## MoAl5 (space group P6322), -2% uniaxial strain along [0001]
PET-OMat-S (machine-learned potential) results
average volume per atom: 15.2 Å³/atom
measured: unstrained MoAl5 (P6322): volume = 15.43 Å³/atom (diffraction)

## SnAuMgCd (space group F-43m)
PET-MAD-S 1.6 (machine-learned potential) results
average volume per atom: 21.2 Å³/atom

## MoHfSi<sub>2</sub>C<sub>4</sub> (space group P3m1), -2% (0001) biaxial strain
DFT (PBE) results
average volume per atom: 12.1 Å³/atom

## Ru (space group Im-3m)
DFT-LDA results
average volume per atom: 13.5 Å³/atom
measured: Ru (P63/mmc): volume = 13.57 Å³/atom (diffraction)

## La2RuVO6 (space group P4/mmm)
SevenNet-l3i5 (machine-learned potential) results
average volume per atom: 12.6 Å³/atom

## Nb2VRh9 (space group P63/mmc)
DFT (PBE) results
average volume per atom: 14.5 Å³/atom

## cubic SrZrO3 (space group Pm-3m)
optB86b-vdW results
average volume per atom: 14.3 Å³/atom
measured: SrZrO3 (Pnma): volume = 13.79 Å³/atom (diffraction)

## CuNi (space group I4<sub>1</sub>/amd), +2.25% (001) biaxial strain
DFT (PBE) results
average volume per atom: 11.4 Å³/atom